Calculated properties

Crystal; Space group; System; lab value; Functional; Remark; Atomic volume [Å^3/atom]
TiHfO4; F-43m; -; -; DFT-PBE; -; 27
AuCuSn2; P-3m1; -; -; DFT-PBE; -; 21
zinc-blende InSb; No. 216; -; volume 33.85 Å³/atom (diffraction); DFT-PBE; -; 37
ordered Ga0.5Al0.5N; No. 8; -; -; SevenNet-l3i5 (machine-learned potential); -; 11
alpha-SnO; No. 129; -; volume 17.46 Å³/atom (diffraction); vdW-DF2; doubtful: it relaxed to a cell whose proportions differ from the given one's by over 8%; 22
KNaO; F-43m; at 5 GPa; -; DFT-PBE; -; 17
Li4AsH; No. 88; -; -; PET-MAD-S 1.6 (machine-learned potential); -; 15
BiSbSe2Te; R3m; +2% uniaxial strain along [1-100]; -; PET-OMAD-S+D3(BJ) (machine-learned potential); -; 27
delafossite RhCuO2; No. 166; under uniaxial strain of +1.6% in the [1-100] direction; unstrained RhCuO2 (R-3m): volume 11.71 Å³/atom (diffraction); PET-OMAD-S (machine-learned potential); -; 12
GaIn2PSb2; No. 44; -; -; DFT-PBE; -; 31
Ge11Sn; No. 8; -; -; SevenNet-0 (machine-learned potential); -; 25
ordered Zr0.5Ti0.5O2; No. 141; (100) plane strained biaxially by +1%; -; MACE-MPA-0+D3(BJ) (machine-learned potential); -; 13